Calculations on rock-salt SnTe (Fm-3m, No. 225) (at 1.5 gigapascals) with PET-OMAD-S (machine-learned potential) (remark: without LO-TO splitting) yield a highest optical phonon frequency at Γ of 51 cm-1. As measured, SnTe (rock salt, Fm-3m) at ambient pressure has a zone-centre TO phonon of 3.2 meV (4 K).
With PET-OMat-S+D3(BJ) (machine-learned potential), we obtain for ScAlGaN3 (P3m1, No. 156) (remark: without LO-TO splitting) a highest optical phonon frequency at Γ of 701 cm-1.
With PET-OMAD-S (machine-learned potential), we obtain for wurtzite InN (P63mc) (remark: without LO-TO splitting) a highest optical phonon frequency at Γ of 555 cm-1. Experimentally, InN (F-43m) has a highest zone-centre phonon of 457 cm⁻¹ (film, Raman scattering).
Calculations on SiSn (P63mc, No. 186) (+0.75% isotropic strain within the (0001) plane) with DFT (PBEsol) (remark: without LO-TO splitting) yield a highest optical phonon frequency at Γ of 336 cm-1.
With SevenNet-l3i5+D3(BJ) (machine-learned potential), we obtain for Rb2PtGe2 (P-3m1, No. 164) (remark: without LO-TO splitting) a highest optical phonon frequency at Γ of 387 cm-1.
With DFT (PBE), we obtain for MgGeN2 (R3m) (remark: without LO-TO splitting) a highest optical phonon frequency at Γ of 798 cm-1.
Calculations on rhombohedral BaTiO3 (R3m, No. 160) with DFT (PBEsol) (remark: without LO-TO splitting) yield a highest optical phonon frequency at Γ of 519 cm-1. When it is measured, the highest zone-centre phonon is 522 cm⁻¹ (single crystal, Raman scattering).
Calculations on HgZnS2 (P3m1, No. 156) with PET-MAD-S 1.6 (machine-learned potential) (remark: without LO-TO splitting) yield a highest optical phonon frequency at Γ of 323 cm-1.
Calculations on tetragonal PdO (P42/mmc, No. 131) (at 5 gigapascals) with DFT (PBEsol) (remark: without LO-TO splitting) yield a highest optical phonon frequency at Γ of 628 cm-1. As measured, PdO (P42/mmc) at ambient pressure has a highest zone-centre phonon of 651 cm⁻¹ (single crystal, polarized Raman scattering).
Calculations on zinc-blende BP (F-43m) (-0.5% uniaxial strain along [110]) with DFT (PBEsol) (remark: without LO-TO splitting) yield a highest optical phonon frequency at Γ of 816 cm-1. Measurements on unstrained BP (zinc blende, F-43m) find a highest zone-centre phonon of 794 cm⁻¹ (300 K, Raman scattering).
Calculations on CoCuAl2 (Fm-3m, No. 225) with PET-OMAD-S (machine-learned potential) (remark: without LO-TO splitting) yield a highest optical phonon frequency at Γ of 325 cm-1.
With PET-OMAD-S (machine-learned potential), we obtain for SnZrSe4 (I-4, No. 82) (remark: without LO-TO splitting) a highest optical phonon frequency at Γ of 267 cm-1.
Calculations on K2Te (Fm-3m, No. 225) with DFT (PBEsol) (remark: without LO-TO splitting) yield a highest optical phonon frequency at Γ of 112 cm-1.
With DFT (PBEsol), we obtain for Ga2ScInN4 (R-3m, No. 166) (remark: without LO-TO splitting) a highest optical phonon frequency at Γ of 629 cm-1.
With SevenNet-0 (machine-learned potential), we obtain for TaHfC2 (P-3m1, No. 164) (remark: without LO-TO splitting) a highest optical phonon frequency at Γ of 571 cm-1.
With DFT (PBEsol), we obtain for NaTiS2 (R-3m, No. 166) (remark: without LO-TO splitting) a highest optical phonon frequency at Γ of 397 cm-1.